We ran LDA on TiNbO4 (No. 65) and found that its electronic DOS in a window of about ±0.2 eV centered on the Fermi energy is 0.594 states/eV per atom.
We ran PBEsol on a 2D sheet of TiMoSe2Te2 and found that its electronic DOS in a window of about ±0.2 eV centered on the Fermi energy is 0.552 states/eV per atom.
When AuGaTe2 (No. 12) is calculated with r²SCAN, the electronic DOS in a window of about ±0.2 eV centered on the Fermi energy is 0.466 states/eV per atom and the average electron speed at the Fermi level is 8.439 10⁵ m/s.
When Ti4InAlC2 (No. 187) is calculated with r²SCAN, the electronic DOS in a window of about ±0.2 eV centered on the Fermi energy is 0.293 states/eV per atom.
When beta-TiBr3 (P63/mcm) is calculated with LDA (remark: doubtful), the electronic DOS in a window of about ±0.2 eV centered on the Fermi energy is 0.579 states/eV per atom and the spin polarisation in the vicinity of the Fermi level is 35.78 %.
When FeVN2Cl2 (No. 187) (+1% axial strain in the [1-100] direction) is calculated with rev-vdW-DF2, the electronic DOS in a window of about ±0.2 eV centered on the Fermi energy is 0.449 states/eV per atom, the spin polarisation in the vicinity of the Fermi level is 18.21 %, the largest on-site spin moment is 3.404 Bohr magnetons, the elastic strain energy is 0.688 meV/atom and the applied uniaxial stress (σ > 0 for tension) is 1.509 GPa.
We ran rev-vdW-DF2 on rock-salt carborundum and found that its electronic DOS in a window of about ±0.2 eV centered on the Fermi energy is 0.151 states/eV per atom, its average electron speed at the Fermi level is 4.903 10⁵ m/s and its relative total energy (R3m phase taken as zero) is -30.36 meV/atom.
When Co2AgPd (No. 10) is calculated with WC, the electronic DOS in a window of about ±0.2 eV centered on the Fermi energy is 1.171 states/eV per atom, the average electron speed at the Fermi level is 2.817 10⁵ m/s, the spin polarisation in the vicinity of the Fermi level is -74.33 % and the largest on-site spin moment is 1.808 Bohr magnetons.
We ran PBE on a sheet of TiTe2 and found that its electronic DOS in a window of about ±0.2 eV centered on the Fermi energy is 0.475 states/eV per atom.
We ran PBE on HfTiGe2 (No. 38) (ε_biax = +1% in the (001) plane) and found that its electronic DOS in a window of about ±0.2 eV centered on the Fermi energy is 0.504 states/eV per atom, its elastic strain energy is 2.809 meV/atom and its avg. in-plane stress (+ = tension) is 2.341 GPa.
We ran WC on TaTi2VSi4 (Pmmm) (on the lattice of ZrTi2VSi4) (remark: doubtful: the average over energy may be far from the value at the Fermi level itself, and can even change the other way) and found that its electronic DOS in a window of about ±0.2 eV centered on the Fermi energy is 0.618 states/eV per atom.
We ran PBEsol on LaAg (No. 221) and found that its electronic DOS in a window of about ±0.2 eV centered on the Fermi energy is 1.071 states/eV per atom, its average electron speed at the Fermi level is 4.672 10⁵ m/s, its polycrystalline shear modulus in the Voigt-Reuss-Hill approximation is 13.99 GPa, its Hill Young's modulus E_H is 38.85 GPa, its second-order elastic constant C11 is 66.24 GPa and its second-order elastic constant C12 is 53.82 GPa. Measurements on LaAg (Pm-3m) find a C11 of 60.3 GPa (270 K, elastic constant measurement) and a C12 of 43.2 GPa (270 K, elastic constant measurement).
When ScVMo2 (No. 10) is calculated with PBE, the electronic DOS in a window of about ±0.2 eV centered on the Fermi energy is 1.055 states/eV per atom and the average electron speed at the Fermi level is 3.615 10⁵ m/s.
When Ti2W2IrCu3 (No. 107) is calculated with r²SCAN, the electronic DOS in a window of about ±0.2 eV centered on the Fermi energy is 0.682 states/eV per atom.
We ran PBE on CrFe3O6 (No. 146) (in the TiFe3O6 lattice) and found that its electronic DOS in a window of about ±0.2 eV centered on the Fermi energy is 0.581 states/eV per atom, its spin polarisation in the vicinity of the Fermi level is -6.42 % and its largest on-site spin moment is 3.726 Bohr magnetons.
When Mo3Sb2 (No. 166) is calculated with r²SCAN, the electronic DOS in a window of about ±0.2 eV centered on the Fermi energy is 0.653 states/eV per atom.
We ran PBE on GeBiInTe4 (I-4m2) (at 6 GPa) (remark: doubtful) and found that its electronic DOS in a window of about ±0.2 eV centered on the Fermi energy is 0.262 states/eV per atom.
When LaPbAlNbO6 (No. 216) (ε_biax = -1.5% in the (001) plane) is calculated with r2SCAN+rVV10, the electronic DOS in a window of about ±0.2 eV centered on the Fermi energy is 0.507 states/eV per atom.
We ran PBEsol on HgZnSTe (R3m) and found that its electronic DOS in a window of about ±0.2 eV centered on the Fermi energy is 0.075 states/eV per atom.
We ran rev-vdW-DF2 on Nb2S2SeTe (No. 156) and found that its electronic DOS in a window of about ±0.2 eV centered on the Fermi energy is 0.918 states/eV per atom.
When PdPb2 (No. 140) (ε_biax = +1% in the (001) plane) is calculated with PBE, the electronic DOS in a window of about ±0.2 eV centered on the Fermi energy is 0.514 states/eV per atom, the elastic strain energy is 1.509 meV/atom and the avg. in-plane stress (+ = tension) is 1.002 GPa.
When Zr2Rh (No. 140) is calculated with optB88-vdW, the electronic DOS in a window of about ±0.2 eV centered on the Fermi energy is 1.377 states/eV per atom.
When TaVS5 (No. 6) (at 3 GPa) is calculated with PBE, the electronic DOS in a window of about ±0.2 eV centered on the Fermi energy is 0.408 states/eV per atom.
When Li3Ti2Ir3B (No. 160) (in the Li3Zr2Ir3B lattice) is calculated with PBEsol, the electronic DOS in a window of about ±0.2 eV centered on the Fermi energy is 0.701 states/eV per atom, the spin polarisation in the vicinity of the Fermi level is 12.19 % and the largest on-site spin moment is 0.134 Bohr magnetons.
We ran PBE on TiVC2 (R-3m) and found that its electronic DOS in a window of about ±0.2 eV centered on the Fermi energy is 0.412 states/eV per atom and its average electron speed at the Fermi level is 4.153 10⁵ m/s.
We ran PW91 on VAg3 (No. 221) and found that its electronic DOS in a window of about ±0.2 eV centered on the Fermi energy is 0.705 states/eV per atom, its average electron speed at the Fermi level is 3.360 10⁵ m/s, its spin polarisation in the vicinity of the Fermi level is 33.03 % and its largest on-site spin moment is 2.621 Bohr magnetons.
We ran LDA on YPt2SnP (No. 129) and found that its electronic DOS in a window of about ±0.2 eV centered on the Fermi energy is 0.424 states/eV per atom.
When PtAu (No. 166) is calculated with PBEsol, the electronic DOS in a window of about ±0.2 eV centered on the Fermi energy is 0.577 states/eV per atom, the average electron speed at the Fermi level is 6.560 10⁵ m/s and the relative total energy (Pm phase taken as zero) is -35.15 meV/atom.
When omega-phase titanium (at 12 GPa) is calculated with PBE, the electronic DOS in a window of about ±0.2 eV centered on the Fermi energy is 0.934 states/eV per atom, the directionally averaged bare plasma frequency is 3.627 eV, the free-carrier plasma energy in the ab plane is 3.610 eV, the unscreened plasma frequency along c is 3.661 eV, the orientationally averaged ρλ figure of merit is 11.95 10⁻¹⁶ Ω m² and the in-plane ρ_0 × λ (⊥ c) is 11.59 10⁻¹⁶ Ω m². Measurements on Ti (P63/mmc) at ambient pressure find a plasma energy of 2.52 eV (Drude fit by eye to infrared optical constants).
We ran PBEsol on ThBi2 (No. 129) (at 1 GPa) (remark: doubtful) and found that its electronic DOS in a window of about ±0.2 eV centered on the Fermi energy is 0.407 states/eV per atom.
We ran LDA on PbSnCdSe3 (No. 107) (at 2 GPa) (remark: doubtful) and found that its electronic DOS in a window of about ±0.2 eV centered on the Fermi energy is 0.071 states/eV per atom.
We ran rSCAN on Pt6TiSi2 (P-6) (-1% biaxial strain in the (0001) plane) and found that its electronic DOS in a window of about ±0.2 eV centered on the Fermi energy is 0.206 states/eV per atom, its elastic strain energy is 1.841 meV/atom and its avg. in-plane stress (+ = tension) is -2.046 GPa.